Simulation summary

Calculations on trigonal TaVGe (P3m1, #156) with DFT (r2SCAN) yield a wavenumber of the lowest-lying optical phonon at the Brillouin zone centre (negative if imaginary) of 123.0 cm-1.

Calculations on cubic ZnO (F-43m, #216) (at 9 GPa) with DFT-PBEsol yield a B0 of 186 GPa. In experiments on ZnO (wurtzite, P63mc), the bulk modulus is 142.6 GPa (x-ray diffraction under pressure).

Calculations on cubic Li (Im-3m, #229) (+0.8% biaxial strain in the (001) plane) with DFT (r2SCAN) yield a mean density of states in a window of roughly ±0.2 eV centred on EF of 0.436 states/eV per atom, a mean carrier speed at the Fermi energy of 9.292 10⁵ m/s, a direction-averaged Drude plasma frequency of 6.974 eV, an intraband plasma frequency ωp (E ∥ ab) of 6.963 eV, an intraband plasma frequency ωp (E ∥ c) of 6.998 eV and a bulk resistivity × MFP, directional mean of 9.625 10⁻¹⁶ Ω m². In experiments on unstrained Li (Im-3m), the plasma energy is 6.4 eV (by fitting optical data) and the plasma energy is 6.4 eV (Drude fit to optical data).

Calculations on hexagonal MoNbAlC (P-6m2, #187) with DFT-PBEsol yield a volume of 13.7 Å³/atom.

With DFT (r2SCAN), we obtain for trigonal MgGeP2 (P3m1, #156) a calculated density of 2.935 g cm⁻³, a mean NN distance of 2.337 Å, an a of 3.956 Å and a c of 6.632 Å. When MgGeP2 (sphalerite, F-43m) is measured, the density is 2.92 g/cm³ (298 K, X-ray).

With DFT-PBEsol, we obtain for AuIn2 (Fm-3m) (+3% biaxial strain in the (111) plane, other dimensions held) a mean density of states in a window of roughly ±0.2 eV centred on EF of 0.351 states/eV per atom, a mean carrier speed at the Fermi energy of 11.41 10⁵ m/s, a direction-averaged Drude plasma frequency of 7.062 eV, an intraband plasma frequency ωp (E ∥ ab) of 7.084 eV, an intraband plasma frequency ωp (E ∥ c) of 7.019 eV and a bulk resistivity × MFP, directional mean of 11.93 10⁻¹⁶ Ω m².

Calculations on alpha-LiAlO2 (R-3m) with DFT-PBE yield a wavenumber of the lowest-lying optical phonon at the Brillouin zone centre (negative if imaginary) of 242.9 cm-1.

Calculations on cubic CuAg3Br4 (Pm-3m, #221) with DFT-PBEsol yield an E_f of -0.30 eV atom⁻¹.

With PET-OMAD-S (machine-learned potential), we obtain for cubic Mg4Ag4Sb3As (P-43m, #215) a Hill shear modulus of 11.42 GPa, a VRH-averaged elastic modulus E of 32.36 GPa, a highest Γ-point phonon frequency of the simulation cell of 211.7 cm-1, an excess enthalpy over a mechanical mixture of F-43m MgAgSb and F-43m MgAgAs of 6.580 meV per atom, a Poisson's ratio νH in the Hill approximation of 0.417 and a longitudinal sound speed in the polycrystalline material of 3.619 km s⁻¹.

With DFT-PBE, we obtain for wurtzite AlN (P6_3mc, #186) (+4.5% biaxial strain in the (0001) plane, other dimensions held) a conduction-band effective mass of 0.26 m_0.

With DFT-PBE, we obtain for Zn2STe (P3m1) (+1% biaxial strain in the (0001) plane) a total energy per atom referenced to zero strain of 1.306 meV per atom and a mean biaxial stress (tension positive) of 1.050 GPa.

Calculations on trigonal CoAgAl3 (P3m1, #156) with PET-OMat-S (machine-learned potential) yield a B0 of 111 GPa.